Simulation summary

SnMgN$_2$ [P3m1, no. 156]; PBEsol+D3(BJ); incompressibility: 122 GPa
ordered In$_{0.75}$Al$_{0.25}$N [Pm, no. 6]; GFN1-xTB (tight binding); incompressibility: 80 GPa
MoAl$_2$ [P$\bar{3}$m1, no. 164]; PET-OMAD-S (machine-learned potential); incompressibility: 155 GPa
AlCu$_2$Ag [Imm2, no. 44]; PET-MAD-S 1.6 (machine-learned potential); incompressibility: 120 GPa
InCuAg$_2$ [Pmm2, no. 25]; PET-MAD-S 1.6 (machine-learned potential); incompressibility: 92 GPa
Sn3Se2Te [P-3m1]; PET-OMat-S (machine-learned potential); incompressibility: 44 GPa
MoPdSi2 [P21]; PET-OMat-S (machine-learned potential); incompressibility: 165 GPa
ordered Hf$_{0.5}$Zr$_{0.5}$N [P3m1, no. 156]; PET-OMAD-S (machine-learned potential); incompressibility: 235 GPa
NbTa3Si4 [Pmm2]; PET-OMat-S (machine-learned potential); incompressibility: 173 GPa
YSc$_7$N$_8$ [C2/m, no. 12]; PET-OMat-S (machine-learned potential); incompressibility: 186 GPa
ordered W$_{0.5}$Mo$_{0.5}$N [P$\bar{3}$m1, no. 164]; PET-OMat-S (machine-learned potential); incompressibility: 351 GPa
PtTi$_3$Ge$_4$ [Pm, no. 6]; PET-OMAD-S (machine-learned potential); incompressibility: 126 GPa
NaSrGa6 [P4/mmm]; MACE-MPA-0 (machine-learned potential); incompressibility: 35 GPa
ordered Si$_{0.5}$Ge$_{0.5}$ [P3m1, no. 156]; Tersoff (force field); incompressibility: 86 GPa
SnC [F-43m], on the lattice of TiC; r2SCAN; incompressibility: 309 GPa
CuCoV$_2$Sc$_2$ [P4/mmm, no. 123]; PET-OMat-S (machine-learned potential); incompressibility: 105 GPa
cinnabar-type CdTe [P3$_2$21, no. 154], on the lattice of HgTe; MACE-MPA-0+D3(BJ) (machine-learned potential); incompressibility: 48 GPa; vs experimental value: unstrained CdTe (F-43m): bulk modulus 42.4 GPa
Sn3Pb2Si [Cm]; PET-OMat-S (machine-learned potential); incompressibility: 35 GPa
CuAu-ordered InCuS$_2$ [P$\bar{4}$m2, no. 115], at 2 GPa; LDA; incompressibility: 91 GPa; vs experimental value: InCuS2 (I-42d) at ambient pressure: bulk modulus 75 GPa
W$_2$NbC$_3$ [P6$_3$/mmc, no. 194]; PET-OMat-S (machine-learned potential); incompressibility: 257 GPa
elpasolite LaLiCs$_2$I$_6$; MACE-MPA-0+D3(BJ) (machine-learned potential); incompressibility: 17 GPa
In3AlP4 [P3m1]; PET-OMAD-S (machine-learned potential); incompressibility: 69 GPa
Ta2ReMoP4 [P3m1]; PET-OMat-S (machine-learned potential); incompressibility: 210 GPa
CsKNiF6 [F-43m]; MACE-MPA-0 (machine-learned potential); incompressibility: 25 GPa